First-principles data

| crystal | space group | case | method | remark | volume per atom [Å3/atom] | experiment |
|---|---|---|---|---|---|---|
| PtCu₂ | C2/m | +2% equibiaxial strain in (001) | GGA-PBE | - | 13.6 | - |
| Ta₃NbAs₃P | C2 | +2.4% equibiaxial strain in (001) | PET-MAD-S 1.6+D3(BJ) (machine-learned potential) | - | 17.4 | - |
| GaInAs₂ | C2/m | - | GGA-PBE | - | 21.7 | - |
| Ca2NH | P-3m1 | -2% uniaxial strain along [0001] | GGA-PBEsol | - | 15.5 | unstrained Ca2NH (Fd-3m): volume 16.28 Å³/atom (293 K, diffraction) |
| α-BeCl₂ | Ibam | - | r2SCAN+D3(BJ) | - | 21.6 | volume 22.58 Å³/atom (diffraction) |
| Mo₃ReS₈ | P6̄m2 | - | PBE+D3(BJ) | - | 17.1 | - |
| In₂AlPAs₂ | P3m1 | - | MACE-MPA-0 (machine-learned potential) | - | 26.4 | - |
| Hg₄S₃Se | P3m1 | - | MACE-MPA-0 (machine-learned potential) | - | 28.1 | - |
| MnPbO₃ | R3c | - | MACE-MPA-0 (machine-learned potential) | not the ground state | 12.5 | - |
| SnHf₃O₈ | P3m1 | -2% equibiaxial strain in (101̄0) | GGA-PBEsol | - | 29.2 | - |
| CuPt-ordered In₂PAs | - | - | PET-OMat-S (machine-learned potential) | - | 28.0 | - |
| Ag5NBr2 | R-3m | - | MACE-MPA-0 (machine-learned potential) | - | 21.8 | - |
| Ti₄CN₃ | Pmmm | - | GGA-PBEsol | - | 9.4 | - |
| Nb4CN3 | Pmm2 | - | MACE-MPA-0 (machine-learned potential) | - | 11.1 | - |
| zinc-blende AlSb | - | -2.4% equibiaxial strain in (001) | PET-MAD-S 1.6+D3(BJ) (machine-learned potential) | - | 28.4 | unstrained AlSb (F-43m): volume 28.86 Å³/atom (diffraction) |
| WSeS | Cm | - | GFN1-xTB (tight binding) | - | 17.8 | - |
| hexagonal Ge₂Bi₂Te₅ | - | - | rev-vdW-DF2 | - | 31.2 | - |
| CoPt₃GeSi₃ | Pm | -2% equibiaxial strain in (010) | r2SCAN+rVV10 | - | 14.1 | - |
| ScGaO3 | Pm-3m | - | GGA-PBEsol | - | 10.5 | - |
| Ba₂AlTaO₆ | P4/mmm | - | GGA-PBE | - | 13.3 | - |
| PdZnAl₆ | Pmmm | uniaxial strain ε = -2% along [100] | GGA-PBEsol | - | 15.3 | - |
| Rb₃Au₃Sb₂ | R3̄m | uniaxial strain ε = -1.5% along [0001] | PBEsol+D3(BJ) | - | 28.6 | unstrained Rb3Au3Sb2 (R-3m): volume 32.49 Å³/atom (diffraction) |
| NaBiRu₂O₆ | P4/mmm | - | r²SCAN | - | 11.9 | - |
| Ca2TiSnO6 | Pmm2 | - | rigid-ion Morse (force field) | doubtful | 12.2 | - |
| cubic Laves phase ZrFe₂ | - | - | GGA-PBE | - | 14.5 | volume 14.83 Å³/atom (diffraction) |
| SnPtS₂Se₂ | P2/m | - | optB88-vdW | - | 23.3 | - |
| YNbO₄ | P4̄m2 | P = 12 GPa | MACE-MPA-0 (machine-learned potential) | - | 11.1 | YNbO4 (C2/c) at ambient pressure: volume 12.22 Å³/atom (diffraction) |
| KInS₂ | R3̄m | - | GGA-PBEsol | - | 23.4 | KInS2 (C2/c): volume 27.91 Å³/atom (diffraction) |
| TaWC2 | P4/mmm | - | PET-OMAD-S (machine-learned potential) | - | 10.6 | - |
| LiNbO₃ | P4mm | - | PET-OMAD-S (machine-learned potential) | doubtful: the cells may differ in a second way, such as a distortion that only some of them made, so their differences needn't come from the stated change | 12.5 | LiNbO3 (R3c): volume 10.62 Å³/atom (300 K, diffraction) |
| HFeSe₂ | Pnnm | +1.6% equibiaxial strain in (001) | PET-OMat-S (machine-learned potential) | - | 14.4 | - |
| Rh₂Ni₃Al₁₀ | P4/mmm | - | PET-OMat-S (machine-learned potential) | - | 15.9 | - |